Calculated properties

Crystal	Space group	System	Method	Remark	Volume [Å³ per atom]	measured
hexagonal HfZrB₄	P6/mmm	-	GGA-PBEsol	-	9.9	-
ScAlCO	P63mc	-	GGA-PBEsol	-	11.5	ScAlCO (R-3m): volume 11.55 Å³/atom (293 K, diffraction)
tetragonal CdSiN₂	I4̄2d	ε_biax = +1.2% in the (001) plane	PET-MAD-S 1.6+D3(BJ) (machine-learned potential)	-	11.7	-
cubic Ti₄Ir₃RhSb₄	P4̄3m	-	GGA-PBEsol	-	18.9	-
hexagonal Y₃AgAl₃Ge₂	P6̄2m	-	PET-MAD-S 1.6 (machine-learned potential)	-	20.4	-
cubic VW₃	Fm3̄m	-	WC	-	15.1	-
tetragonal RuNi₂Al₃	P4/mmm	-	LDA	-	12.0	-
tetragonal BaZn₃In	I4mm	-	PET-MAD-S 1.6 (machine-learned potential)	-	23.7	-
R-Nb₂O₅	-	-	r²SCAN	-	14.0	volume 14.64 Å³/atom (diffraction)
LiSrSb	P-6m2	-	rSCAN	-	28.9	LiSrSb (Pnma): volume 27.29 Å³/atom (diffraction)
Pb3Sb2S4Te2	R-3m	-	r²SCAN+rVV10	-	27.9	-
rhombohedral GdGaO₃	R3c	-	HSE	-	11.3	-
rhombohedral Hf₂GaGe₃	R3̄m	-	r²SCAN	-	17.8	-
Zr2CO	R-3m	-0.5% uniaxial strain along [0001]	r²SCAN	-	12.6	-
BeZn2S3	Imm2	-	TM	doubtful: the cell isn't fully relaxed	17.5	-
CsRb3TeSe	I212121	-	N12	-	49.4	-